PBEsol run on Ti3P-type Nb₃Si (space group #86) finished: density of states within about 0.4 eV of the Fermi level = 0.700 states/eV per atom
PET-MAD-S 1.6 (machine-learned potential) run on ordered Sc₀.₂₅In₀.₇₅N (space group #156), +1.6% (0001) biaxial strain finished: volume = 15.5 Å³/atom
PET-MAD-S 1.6+D3(BJ) (machine-learned potential) run on PtAg₂F₆ (space group #164) finished: volume = 12.6 Å³/atom
r2SCAN0 run on Cs₂SiS₄ (space group #12), lattice parameters set to Cs₂SiSe₄ values finished: calculated band gap = 4.81 eV
MACE-MPA-0 (machine-learned potential) run on Zr3GeO8 (space group P2/m) finished: bulk modulus = 191 GPa
r2SCAN run on NiRu₂Ge₂Si (space group #156) (remark: doubtful: it includes the strain energy of another functional's geometry) finished: formation energy = -0.13 eV/atom
PW91 run on AuCu3-type In₃Y (space group #221) finished: volume = 25.2 Å³/atom [experiment: volume 24.33 Å³/atom (diffraction)]
SevenNet-0 (machine-learned potential) run on NbZrPb₂O₆ (space group #225) finished: formation energy = -2.19 eV/atom
PBEsol run on RhPt (space group P4/mmm), +1.6% biaxial strain in the (110) plane finished: density of states within about 0.2 eV of the Fermi level = 1.775 states/eV per atom, energy relative to the unstrained cell = 8.129 meV/atom, mean in-plane stress, positive in tension = 5.687 GPa
PBEsol run on GaScMgO₄ (space group #160) finished: lattice constant a = 3.299 Å, lattice constant c = 25.05 Å, density = 4.283 g/cm³, mean distance to the nearest neighbour = 1.971 Å
PET-MAD-S 1.6 (machine-learned potential) run on AlScYLaO₆ (space group #146), +2.4% (10-10) biaxial strain finished: volume = 12.1 Å³/atom
MACE-MPA-0+D3(BJ) (machine-learned potential) run on Ga₄Te₂SeS (space group #156), uniaxially strained by -2.4% along [11-20], zero transverse strain finished: energy relative to the unstrained cell = 3.390 meV/atom, uniaxial stress, positive in tension = -1.717 GPa
LDA run on CdZnV2O7 (space group C2), +2.25% biaxial strain in the (001) plane finished: energy relative to the unstrained cell = 3.243 meV/atom, mean in-plane stress, positive in tension = 2.099 GPa
HSEsol run on Ti₂GeO₆ (space group #21) finished: calculated smallest direct gap = 5.411 eV
PBE+U run on FeCsS₂O₈ (space group #164) finished: volume = 17.0 Å³/atom
PBE run on CaCoO2 (space group P4/mmm) finished: magnetic moment = 0.51 μB/atom
SCAN run on In₃La (space group #221) (remark: doubtful) finished: mean Fermi velocity = 6.238 10⁵ m/s
PBEsol run on La₅Si₅I₃ (space group #12), -1% (001) biaxial strain finished: density of states within about 0.4 eV of the Fermi level = 0.381 states/eV per atom, energy relative to the unstrained cell = 1.365 meV/atom, mean in-plane stress, positive in tension = -0.801 GPa
PET-MAD-S 1.6 (machine-learned potential) run on AlGaInN₃ (space group #156) finished: volume = 12.4 Å³/atom
LDA run on ZnO, sheet finished: electron affinity = 4.06 eV
PBEsol run on alpha-B (space group R-3m), +3% uniaxial strain along [1-100], other dimensions held finished: static dielectric constant = 9.7 [experiment: unstrained B (β-B, R-3m): static permittivity 13 (at 0.5 MHz)]
PBE+D3(BJ) run on SnVSe₄ (space group #164), +2.25% (0001) biaxial strain finished: lattice constant a = 3.731 Å, lattice constant c = 11.35 Å, density = 5.893 g/cm³, mean distance to the nearest neighbour = 2.630 Å, shortest distance from V to its first shell of neighbours = 2.559 Å, longest distance from V to its first shell of neighbours = 2.559 Å
PBEsol run on ZnCuO₂ (space group #156) finished: mean distance to the nearest neighbour = 1.937 Å, lattice constant a = 3.178 Å, lattice constant c = 5.252 Å, mean distance from the Cu site to its 4 nearest neighbours = 1.951 Å
PBEsol+D3(BJ) run on Zn2C (space group Pnnm) finished: density of states within about 0.2 eV of the Fermi level = 0.102 states/eV per atom